DFT results

Mg4Ag3 (R-3) / r2SCAN / lattice constant a 12.44 Å / lattice constant c 5.794 Å
Ti3Ru3Ir2PtSn3 (Imm2) / LDA (remark: doubtful: it includes the strain energy of another functional's geometry) / formation energy -0.57 eV/atom
TiCoAl (10-10) (P63/mmc), film thickness 10.8 Å / PBEsol / surface energy 2.55 J/m2
V2SiO5 (I41/amd), Ge substituting for Si, 1 in 4 / MS0 / net spin moment of the cell 16 μB / largest spin moment on one atom 1.880 μB
Mg5Rh4Pt (P4/mmm) / OFR2 (remark: doubtful: it includes the strain energy of another functional's geometry) / formation energy -0.49 eV/atom
Zr3MoRh2 (P4/mmm) / r2SCAN / density of states within about 0.4 eV of the Fermi level 0.642 states/eV per atom
Ga8P5As3 (P3m1) / PBEsol / calculated widest gap near the Fermi level 0.825 eV / calculated gap between filled and empty levels 0.825 eV
KBiSe2 (R3m) / HSE06 / calculated widest gap near the Fermi level 1.625 eV / calculated gap between filled and empty levels 1.625 eV [lab value: KBiSe2 (R-3m): band gap = 1.09 eV (powder, diffuse reflectance)]
BaSrV4Mo2O16 (C2/m) / PBEsol / largest spin moment on one atom 1.096 μB
Y2ScIn3Se6 (C2/m), Cd substituting for In (site 2 of 2), 1 in 12 / r2SCAN (remark: doubtful: the moment doesn't fit the electron count, so bands are partly filled on this k-mesh) / calculated widest gap near the Fermi level 0.442 eV / calculated gap between filled and empty levels 0.000 eV
PdAu3Cu3Sn5 (Cm) / r2SCAN / density of states within about 0.4 eV of the Fermi level 0.360 states/eV per atom
LaY4Ag (P4/mmm), Pd replacing Ag, 1/4 substitution / PBEsol / density of states within about 0.4 eV of the Fermi level 1.391 states/eV per atom
AuSn (Pnma), (100) surface, 8.7 Å film / LDA (remark: doubtful: it includes the strain energy of another functional's geometry) / surface energy 0.83 J/m2
MgScTi4Co6 (I4/mmm) / PBEsol / formation energy -0.38 eV/atom
Ta6NbN7 (Pm), Ti replacing Ta (site 2 of 3), 1/12 substitution / HSE06 / density of states within about 0.4 eV of the Fermi level 0.208 states/eV per atom
Ga5N2As2Sb (11-20) (R3m), film thickness 5.6 Å / r2SCAN / mean distance to the nearest neighbour 2.193 Å / distance between the film's outermost nuclei 4.976 Å / shortest distance between two atoms 1.872 Å
AgSn4 (P4/nbm) / r2SCAN / calculated band gap 0.00 eV
Pt4Cu3Al3 (11-20) (P3m1), film thickness 4.2 Å / PET-OMat-S (machine-learned potential) / surface energy 1.24 J/m2
nickel aluminum oxide (I41/amd), Rh replacing Al, 1/8 substitution / HSE06 / net spin moment of the cell 8 μB / largest spin moment on one atom 1.727 μB
MnFeSi2 (Fm-3m), Ni substituting for Mn, 1 in 8 / SevenNet-l3i5 (machine-learned potential) / substitution energy 0.00 eV
Fe4Rh5Zn (P4/mmm) / r2SCAN / lattice constant a 2.995 Å / lattice constant c 14.93 Å / density 9.965 g/cm³ / mean distance to the nearest neighbour 2.573 Å / shortest distance between two atoms 2.546 Å
RhAuGa3 (C2/m) / PET-MAD-S 1.6 (machine-learned potential) (remark: doubtful; without LO-TO splitting) / highest zone-center phonon 294 cm-1
CsInVCl6 (P312), neutral vanadium self-interstitial, 27-atom supercell / r2SCAN (remark: not the ground state) / largest shift of a host atom 1.027 Å
Hf5Fe4Ga (P4/mmm) / PET-OMat-S (machine-learned potential) / lowest optical phonon at the zone centre (negative if imaginary) 40.10 cm⁻¹
SnWMoSe3S3 (Cm) / r²SCAN+rVV10 (remark: doubtful: it includes the strain energy of another functional's geometry) / formation energy -0.52 eV/atom
ScMnRuSi2 (I-4m2), neutral Mn-on-Sc antisite defect, 25-site supercell, all Δμ = 0 relative to the elemental phases / PBEsol / formation energy 3.27 eV
InGaSSe (Pmn21) / LDA / calculated widest gap near the Fermi level 1.029 eV / calculated gap between filled and empty levels 1.029 eV
Sn4PtS3Se7 (Cm) / HISS / calculated smallest direct gap 1.887 eV
YAgSe2 (P-3m1) / HSE06 / lattice constant a 4.070 Å / lattice constant c 6.741 Å / density 6.092 g/cm³ / mean distance to the nearest neighbour 2.878 Å / mean distance from Se to its 6 nearest neighbours 2.892 Å [lab value: YAgSe2 (orthorhombic, AgErSe2 type, P212121): density = 5.79 g/cm³ (X-ray density)]
Ge6SiC (0 1 0) (Cm), film thickness 5.6 Å / HISS (remark: doubtful: it includes the strain energy of another functional's geometry) / surface energy 1.09 J/m2
RuIr2Co (Cm) / PBEsol+DMFT / largest lasting moment of a d shell in the paramagnet 0.570 μB / largest instantaneous moment of a d shell 1.591 μB / mass enhancement of the quasiparticles 1.478
Mg4PdAg2 (R-3m) / HSE06 / density of states within about 0.4 eV of the Fermi level 0.289 states/eV per atom